- tetragonal strontium dicarbide (I4/mmm, no. 139), -1.2% biaxial strain in the (110) plane: PBEsol mean atomic volume 18.1 Å3/atom [measured: unstrained SrC2 (I4/mmm): volume 19.09 Å³/atom (diffraction)]
- Fe4Ra2AsP3 (Amm2, no. 38): PBEsol mean atomic volume 18.4 Å3/atom
- BiLaBa2O6 (Fm-3m, no. 225): PBEsol bulk elastic modulus 117 GPa
- AlCu2 (P-3m1, no. 164): LDA N(E) within ~0.2 eV of EF 0.221 states/eV per atom
- BiYNa2O4 (P2/m, no. 10): LDA mean atomic volume 13.8 Å3/atom
- Ga3AlP4 (R3m), -2.4% uniaxial strain along [0001], other dimensions held: HSE06 calculated band gap Eg 2.04 eV
- TiTaCN (P-6m2, no. 187): HSE06 (remark: doubtful: it includes the strain energy of another functional's geometry) E_f -0.83 eV atom⁻¹
- CaMgH2N2 (Pnnm): SOGGA mean atomic volume 9.2 Å3/atom
- GaFe7 (I4/mmm, no. 139), +1.5% biaxial strain in the (110) plane: PBEsol softest optical mode frequency at q = 0 (negative if unstable) 152.7 cm-1
- CaSr2I6 (P-62m, no. 189): MACE-MPA-0 (machine-learned potential) E_f -1.75 eV atom⁻¹
- Mg2YSbO6 (R-3): r2SCAN E_f -2.74 eV atom⁻¹
- ZnFeRuTa (F-43m, no. 216): PBEsol (remark: without LO-TO splitting) maximum zone-center phonon frequency (no LO-TO splitting) 228 cm-1